Crystal	Space group	System	lab value	Functional	Remark	Result
C6F4I2	No. 14	-	a = 6.219, b = 11.617, c = 5.788 Å (180 K, X-ray diffraction, on the paper's own axes)	HSE06+D3	-	lattice constant a 8.135 Å; lattice constant b 6.046 Å; lattice constant c 9.289 Å; density 2.976 g/cm³; mean distance to the nearest neighbour 1.466 Å; β of the conventional cell 101.0 °
Ni	Fm-3m	-	a = 3.52 Å, density = 8.8 g/cm³	r²SCAN	-	lattice constant a 3.478 Å; density 9.267 g/cm³; mean distance to the nearest neighbour 2.459 Å; shortest distance from Ni to its first shell of neighbours 2.459 Å; longest distance from Ni to its first shell of neighbours 2.459 Å
NbHf4N4	No. 87	at 10 GPa	-	r²SCAN	-	lattice constant a 6.954 Å; lattice constant c 4.481 Å; density 13.23 g/cm³; mean distance to the nearest neighbour 2.188 Å; shortest distance from Hf to its first shell of neighbours 2.183 Å; longest distance from Hf to its first shell of neighbours 2.241 Å
moganite (SiO2)	C2/c	-0.8% biaxial strain in the (010) plane	unstrained SiO2 (amorphous, silica glass): density = 2.21 g/cm³	r²SCAN	-	lattice constant a 13.70 Å; lattice constant b 4.859 Å; lattice constant c 8.654 Å; density 2.671 g/cm³; mean distance to the nearest neighbour 1.611 Å; shortest distance from O to its first shell of neighbours 1.610 Å
Pb4H6Cl10Si4	No. 2	-	-	HSE06+D3	-	lattice constant a 6.983 Å; lattice constant b 9.768 Å; lattice constant c 10.12 Å; density 3.237 g/cm³; mean distance to the nearest neighbour 1.927 Å; shortest distance from Pb to its first shell of neighbours 1.756 Å
C8H6O4	No. 2	-	-	r2SCAN+D3(BJ)	doubtful: two programs disagree under rVV10	lattice constant a 6.669 Å
Ge3S2Te4	P3m1	at 2 GPa	-	r2SCAN+rVV10	-	lattice constant a 3.628 Å; lattice constant c 18.86 Å; density 6.120 g/cm³; mean distance to the nearest neighbour 2.645 Å; shortest distance from Ge to its first shell of neighbours 2.475 Å; longest distance from Ge to its first shell of neighbours 2.780 Å
β-plumbous oxide	No. 57	at 2 GPa	PbO (Pbcm): a = 5.489, b = 5.891, c = 4.775 Å (diffraction, on the paper's own axes); PbO (massicot, Pbcm) at ambient pressure: density = 9.641 g/cm³ (300 K, X-ray cell volume)	r2SCAN+rVV10	-	lattice constant a 5.742 Å; lattice constant b 5.360 Å; lattice constant c 4.708 Å; density 10.23 g/cm³; mean distance to the nearest neighbour 2.231 Å; shortest distance from Pb to its first shell of neighbours 2.231 Å